Calculated properties

H-LaBO3 (P21/m) was studied in PET-MAD-S 1.6 (machine-learned potential), where its volume equals 12.8 Å³/atom. Measurements on it find a volume of 12.86 Å³/atom (diffraction). Within GGA-PBE, Ge2Si3C5 (Cm) is found to have an energy of formation of -0.01 eV/atom. Within GGA-PBE, BeMgO2 (P3m1) is found to have a density of 2.811 g/cm³, a mean distance to the nearest neighbour of 1.729 Å, a lattice constant a of 3.031 Å, a lattice constant c of 4.851 Å and a mean distance from the Mg site to its 4 nearest neighbours of 1.922 Å. Within MACE-MPA-0+D3(BJ) (machine-learned potential), HfSSe (P3m1) (+0.5% biaxial strain in the (0001) plane) (remark: without LO-TO splitting) is found to have a top optical phonon of 304 cm-1. In3GaAl2N6 (P3m1) (-1% uniaxial strain along [0001]) was studied in HSE06@PBE, where its theoretical smallest direct gap equals 1.285 eV. CoNiSi2 (Pmn21) (+2% biaxial strain in the (001) plane) was studied in r²SCAN, where its density of states within about 0.2 eV of the Fermi level equals 0.308 states/eV per atom. InAl2P3 (P3m1) was studied in HSE, where its theoretical smallest direct gap equals 2.547 eV. zinc blende InAs (F-43m) (+2.25% biaxial strain in the (110) plane) was studied in r²SCAN, where its volume equals 29.4 Å³/atom. In the lab, unstrained InAs (F-43m) shows a volume of 27.79 Å³/atom (diffraction). Within GGA-PBE, MnFeB8 (P2/m) (-3% uniaxial strain along [001]) (remark: doubtful) is found to have an energy relative to the unstrained cell of 17.66 meV/atom. Within RPBE, TiTaWCo9 (P4mm) is found to have a density of states within about 0.4 eV of the Fermi level of 0.973 states/eV per atom. Within r2SCAN+D3(BJ), MoSeS (C2/m) (-2% biaxial strain in the (100) plane) is found to have a lattice constant a of 26.23 Å, a lattice constant b of 3.170 Å, a lattice constant c of 5.479 Å, a density of 6.147 g/cm³, a mean distance to the nearest neighbour of 2.426 Å and a shortest distance from Mo to its first shell of neighbours of 2.381 Å. fcc Au was studied in GGA-PBE, where its volume equals 17.9 Å³/atom. As measured, it has a volume of 16.88 Å³/atom (293 K, diffraction). fcc Cu was studied in GGA-PBE, where its volume equals 12.1 Å³/atom. When Cu (Fm-3m) is measured, the volume is 11.81 Å³/atom (diffraction). In3AlSb3As (Pm) was studied in SCAN, where its theoretical band gap equals 0.00 eV. BaSnZr2O6 (Pmm2) (-2.4% biaxial strain in the (010) plane) was studied in GGA-PBE, where its energy relative to the unstrained cell equals 13.42 meV/atom and its mean in-plane stress, positive in tension equals -6.143 GPa. Pb2HfTiO6 (R3m) was studied in MACE-MPA-0 (machine-learned potential) (remark: without LO-TO splitting), where its top optical phonon equals 766 cm-1.